Simulation summary

Q: What does SevenNet-0+D3(BJ) (machine-learned potential) give for Ca$_3$Cl$_2$Ga$_2$O$_5$ (I4/mmm)?
A: The bulk modulus is 83 GPa.

Task: estimate the PBE+U result for Co$_3$O$_8$Sn$_2$ (P2$_1$/c).
Answer: E$_{form}$ -1.55 eV/atom

Task: estimate the PW91 result for rock-salt LaTe (Fm-3m).
Answer: electronic DOS in a window of about ±0.2 eV centered on the Fermi energy 0.742 states/eV per atom and average band velocity magnitude at E$_F$ 6.010 10⁵ m/s

Q: What does r2SCAN give for NbO$_3$Sr (Pm$\bar{3}$m) (external pressure of 20 GPa)?
A: The atomic volume is 12.1 A^3/atom.
In the lab, NbO3Sr (Pnma) at ambient pressure shows a volume of 13.07 Å³/atom (diffraction).